Task: estimate the PBEsol result for the (130) surface of titanium nitride Ti2N in Cmcm, #63.
Answer: E_vac − EF 3.52 eV

Q: What does r2SCAN give for Sr3Ni6Sb4As2 in Immm, #71?
A: The E_f is -0.62 eV per atom.

Q: What does r2SCAN give for Mg7CrO2(O2)7 in P1, #1?
A: The G is 91 GPa and the Young's modulus is 226 GPa.

Task: estimate the r2SCAN result for Ta4NiGa in I422.
Answer: ρ_calc 14.62 g/cm3, ΔE vs. competing phases 35 meV per atom, cohesive energy 6.80 eV per atom and N(EF) 0.91 per eV per atom

Task: estimate the r2SCAN result for the (10-10) surface of manganese iron germanide Mn5FeGe3 in P63/mcm, #193.
Answer: hydrogen adsorption energy calculated with the r²SCAN functional -0.57 eV, nitrogen adsorption energy calculated with the r²SCAN functional -0.26 eV and difference in adsorption energies (H minus N) at the r²SCAN level -0.31 eV

Task: estimate the r2SCAN result for the (301) surface of intermetallic Nb8Zn in I4/mmm, #139.
Answer: γ_surf 2.23 J m⁻²

Q: What does r2SCAN give for ZrSiS in P4/nmm, #129?
A: The incompressibility is 133 GPa.
Measurements on it find a bulk modulus of 141 GPa (tetragonal PbFCl-type, high-pressure synchrotron XRD).

Task: estimate the r2SCAN result for Gd4NiTe2 in Pnma.
Answer: ρ_calc 8.16 g/cm3, ΔE vs. competing phases 3 meV per atom, cohesive energy 4.62 eV per atom and N(EF) 0.67 per eV per atom

Task: estimate the PET-MAD result for the (100) surface of hafnium selenide HfSe2 in Fd-3m, #227.
Answer: E_ads(H2, molecular) (MLIP energies and geometries) -0.17 eV

Q: What does DD-r2SCANH with spin-orbit coupling give for AgZn2InTe4 in I-42m?
A: The Eg^dir − Eg (DD-r2SCANH) is 0.00 eV.

Task: estimate the r2SCAN+rVV10 result for the zinc beryllium telluride ZnBeTe2 in Pna21, #33.
Answer: atomic volume 25.2 Å³/atom

Q: What does the study of adsorption in HSE06 (starting from r2SCAN's structures) give for the (110) surface of Bi3SbO7 in P-1, #2?
A: The ΔE_ads(CO) at the HSE06 level is -0.09 eV.

Q: What does r2SCAN give for the (210) surface of pyrite-type SnN2?
A: The γ_surf is 1.80 J m⁻².

Task: estimate the r2SCAN+rVV10 result for the (201) surface of intermetallic Cs4KBi4 in C2/m, #12.
Answer: γ_surf 0.28 J m⁻²

Q: What does r2SCAN+D4 give for Hf4Bi3Te in Pmmn?
A: The E_f is -0.41 eV per atom.

Task: estimate the r2SCAN+rVV10 result for the (10-13) surface of intermetallic YNi2Ga in P63/mmc, #194 (no spin).
Answer: γ_surf 1.69 J m⁻²